tetragonal HfO2, ε_[100] = -1.5%, uniaxial | PET-OMAD-S (machine-learned potential) | E_strained − E_unstrained 1.947 meV per atom | axial stress under uniaxial loading (tensile positive) -3.839 GPa
SnHf3O8 (space group P3m1), (0001) plane strained biaxially by +1% | LDA | ε_⊥ (normal to the (0001) plane) -1.397 %
Ni4N (space group P-43m), +1% biaxial strain in the (001) plane | LDA | V/N 10.0 Å³ per atom
RuNiSi2 (space group P2_1), +1.6% biaxial (100) strain at constant perpendicular cell length | LDA | average nearest-neighbor distance ⟨d_NN⟩ 2.371 Å | shortest Si–neighbor distance in the first coordination shell 2.360 Å | maximum distance from Si to its first-shell neighbors 2.947 Å
In2GaP3 (space group Imm2) | PET-OMAD-S+D3(BJ) (machine-learned potential) | V/N 22.9 Å³ per atom
Co2Pt2PdNi (space group C2/m), under 3 GPa | PBE | total magnetic moment per atom 0.92 μB per atom
L12 Pt3Zn | LDA | V/N 14.2 Å³ per atom [lab value: volume = 14.75 Å³/atom (diffraction)]
YZrS2 (space group R-3m), under 3 GPa | LDA | electronic density of states near the Fermi level (within about 0.2 eV) 0.460 states/eV per atom | mean Fermi speed 7.528 10⁵ m/s
KBiHf2O6 (space group Pmm2), under 7.5 GPa | MACE-MPA-0 (machine-learned potential) | V/N 13.8 Å³ per atom
romarchite (SnO), (001) plane strained biaxially by -1% | rVV10 | computed lowest direct bandgap 2.045 eV [lab value: unstrained SnO (P4/nmm): smallest direct gap = 2.27 eV]
alpha-MnS, at the lattice parameters of CdS | PBEsol (remark: doubtful; without LO-TO splitting) | highest-frequency Γ mode without LO–TO splitting 75 cm^-1 [lab value: unstrained MnS (rock salt, Fm-3m): highest zone-centre phonon = 185 cm⁻¹ (infrared reflectance)]
Cs2PdAgF6 (space group Fm-3m) | PBEsol | lowest zone-center optical phonon frequency (negative if imaginary) -163.9 cm^-1
Se (space group C2/m), under 1 GPa | PBE | V/N 22.8 Å³ per atom [lab value: Se (P21/c) at ambient pressure: volume = 28.47 Å³/atom (173 K, diffraction)]
ordered Zr0.5Ti0.5PdSi2 (space group Pm), [010], [001] shear strain component = +4.5% | PBEsol | electronic density of states near the Fermi level (within about 0.2 eV) 0.423 states/eV per atom | E_strained − E_unstrained 7.327 meV per atom | shear stress σ_s 3.442 GPa
BiGaAsSb (space group R3m) | MACE-MPA-0 (machine-learned potential) | elastic constant C44 22.72 GPa | Poisson's ratio (Voigt–Reuss–Hill average) 0.346 | longitudinal sound speed in the polycrystalline material 2.724 km s⁻¹ | transverse elastic wave velocity in the polycrystal 1.321 km s⁻¹ | Debye temperature from elastic wave velocities 149.7 K
ordered Hg0.25Zn0.75S (space group Cm) | HSE06@PBE | computed lowest direct bandgap 2.109 eV
ordered In0.5Ga0.5As0.5Sb0.5 (space group R3m), (0001) plane strained biaxially by +0.5% | PBE | E_strained − E_unstrained 0.441 meV per atom | ⟨σ_∥⟩ (tension positive) 0.517 GPa
RuIr2Ni (space group P3m1) | PBEsol | E_f 0.07 eV per atom
GeBi2Te4 (space group R-3m), at 4 GPa | GFN1-xTB (tight binding) | lowest zone-center optical phonon frequency (negative if imaginary) -139.9 cm^-1
NbCrC (space group P4/nmm) | r2SCAN | computed energy gap 0.00 eV
AlBAs2 (space group R3m) | GW (G₀W₀@PBEsol) | computed lowest direct bandgap 1.251 eV
GaAl5P3As3 (space group P3m1), (0001) plane strained biaxially by +1% | GFN1-xTB (tight binding) | V/N 22.0 Å³ per atom
TiCoGa5 (space group P4/mmm), ε_[001] = +2%, uniaxial | r2SCAN | electronic density of states near the Fermi level (within about 0.2 eV) 0.361 states/eV per atom
Co2Ni2Cu (space group R3m), (0001) plane strained biaxially by +0.75% | LDA (remark: doubtful) | ε_⊥ (normal to the (0001) plane) -0.457 %